Formula  Symmetry  Case  Theory  Remark  Result  experimental value
Ta2W2Se7Te  Pm  neutral Te-on-Ta antisite (next to 6 Se), 24-atom cell  DFT (r2SCAN)  -  DOS near E_F (about ±0.4 eV) 0.389 states/eV per atom  -
LuTlS2  R-3m  Cd-for-Tl substitution (Cd_Tl), 1 in 7  DFT-PBEsol  -  substitutional energy 1.19 eV  -
Zr3Ni4Bi2Sb2  Fmm2  -  hybrid DFT (HSE06)  -  calculated widest gap in the density of states around E_F 0.607 eV; calculated electronic gap between occupied and empty levels 0.607 eV  -
In2GeSTe2  P3m1  (11-20) surface plane, 6.2 Å film  hybrid DFT (HSE06)  -  IP 4.34 eV  -
MnZnF4  Pnc2  neutral F vacancy (V_F) (next to 1 Mn and 2 Zn), 24-atom cell  DFT-PBEsol  not the ground state  total magnetic moment per cell 19 μB; max. atomic spin moment m_s 4.317 μB  -
YBiO4  P2/c  -  r2SCAN+D3(BJ)  -  cell volume per atom 13.0 A^3/atom  -
GaAl4AsSb4  R3m  -  hybrid DFT (HSE06)  -  calculated energy gap 0.41 eV  -
Pb2SeTe  Pmn2_1  (100) surface plane, 6.8 Å film  hybrid DFT (HSE06)  -  mean nearest-neighbor separation 2.849 angstrom; height difference between the highest and lowest nuclei in the film 4.523 angstrom; minimum interatomic distance 2.621 angstrom  -
strontium selenite  Pnma  (100) surface plane, 12.5 Å film  DFT-PBEsol  -  conduction band minimum below the vacuum level 2.05 eV  -
delafossite PtCoO2  -  P-for-O substitution (P_O), 1 in 14  DFT (r2SCAN)  -  lattice parameter along the a axis 2.842 angstrom; lattice parameter c 18.15 angstrom; average nearest-neighbor distance at the 4-coordinate dopant site 2.061 angstrom; change in average atomic volume 3.445 %  -
Ag3Sn  Cmcm  -  DFT (r2SCAN)  -  cell volume per atom 19.2 A^3/atom  Ag3Sn (Pmmn): volume = 18.49 Å³/atom (diffraction)
SnSi2Ge3  P6_3mc  neutral Si-on-Ge antisite defect (Si_Ge) (next to 3 Si and 1 Sn), 36-atom cell, from the pure elements  DFT (LDA)  doubtful: it includes the strain energy of another functional's geometry  formation energy E_f 0.10 eV  -